Within r²SCAN, monoclinic CsCuO3Te in P21/m is found to have a volume of 21 Å³/atom.
Cs2NaGaAs2 in Ibam was studied in r2SCAN+rVV10, where its volume equals 31 Å³/atom.
TlCoO2 in R-3m was studied in r2SCAN+U, where its volume equals 12 Å³/atom.
Within r2SCAN+rVV10, Ti2O3(SO4) in F222 is found to have a volume of 13 Å³/atom.
As measured, YCl3 (C2/m) has a volume of 31.05 Å³/atom (diffraction). Within r2SCAN+D4, YCl3 in C2/m is found to have a volume of 31 Å³/atom.
Within r2SCAN+rVV10, monoclinic BrF5Ge in C2/c is found to have a volume of 16 Å³/atom.
Within r²SCAN, orthorhombic VH (vanadium monohydride) in Cccm is found to have a volume of 8 Å³/atom.
In the lab, CaCuSb (P63/mmc) shows a volume of 23.29 Å³/atom (diffraction). Within r²SCAN, hexagonal CaCuSb in P63/mmc is found to have a volume of 23 Å³/atom.
In the lab, KAuS (Cmcm) shows a volume of 26.89 Å³/atom (diffraction). Within r²SCAN, KAuS in Cmcm is found to have a volume of 28 Å³/atom.
Within r2SCAN+rVV10, monoclinic ClGa3Te4 in Cm is found to have a volume of 31 Å³/atom.
Within r²SCAN, monoclinic F3I2NaO4 in C2/m is found to have a volume of 15 Å³/atom.
Within r2SCAN+rVV10, Sn2OS in P4/nmm is found to have a volume of 22 Å³/atom.
Within r²SCAN, monoclinic Nb2O11SrV2 in Cm is found to have a volume of 15 Å³/atom.
Within r2SCAN+rVV10, AgSnCl3 in R3c is found to have a volume of 27 Å³/atom.
Within r2SCAN+D4, orthorhombic N4O9 in Amm2 is found to have a volume of 15 Å³/atom.
Within rev-vdW-DF2, rhombohedral CaPbSe2 in R-3m is found to have a volume of 28 Å³/atom.